DFT results

formula, symmetry, experimental value, functional, result
AgBSe2, I-42d, -, DFT-PBE, atomic volume 19.5 A^3/atom
LiMgN (lithium magnesium nitride), P42/mmc, LiMgN (antifluorite type): density 2.41 g/cm³, DFT-r2SCAN, mass per unit volume 2.46 g/cc; energy above the lowest-energy combination of other phases 12 meV per atom; cohesive energy (E_coh) 3.46 eV/atom
LaAlTeO6, P-31c, -, r2SCAN+rVV10, net spin moment 0.00 Bohr magnetons per atom
MgGeO3 ilmenite, -, "MgGeO3 (Pbca): optical gap 5.68 eV (polycrystal, 295 K, diffuse reflectance)", DD-r2SCANH with spin-orbit coupling, calculated energy gap 7.60 eV
CrO(OH), Pna21, -, r2SCAN+U, calculated minimum direct energy gap 2.59 eV
Li3SbO4, I4/mmm, -, DFT-r2SCAN, shear modulus of elasticity 91 GPa; modulus of elasticity in tension 208 GPa
NaLuHf2O4F4, I-42m, -, DFT-r2SCAN, net spin moment 0.00 Bohr magnetons per atom
Cs2K2Ni3F10 (cesium potassium nickel fluoride), I4/mmm, -, r2SCAN+U, mass per unit volume 4.64 g/cc; energy above the lowest-energy combination of other phases 43 meV per atom
MnFe2S4 (manganese iron sulfide), Pc, -, DFT-r2SCAN, mass per unit volume 3.26 g/cc; energy above the lowest-energy combination of other phases 42 meV per atom; cohesive energy (E_coh) 4.15 eV/atom
Mg3ZrSe4 (magnesium zirconium selenide), R-3m, -, r2SCAN+rVV10, calculated energy gap 0.00 eV
Bi2GeO5, Cmc21, "Bi2GeO5 (orthorhombic, Cmc21): optical gap 3.35 eV (powder, nanostructure, from absorption edge near 370 nm, nanosheet microflowers, UV-vis diffuse reflectance)", DFT-HSE06, calculated energy gap 3.87 eV
Zn2AlSi2N5, P21, -, DFT-PBE, calculated energy gap 3.19 eV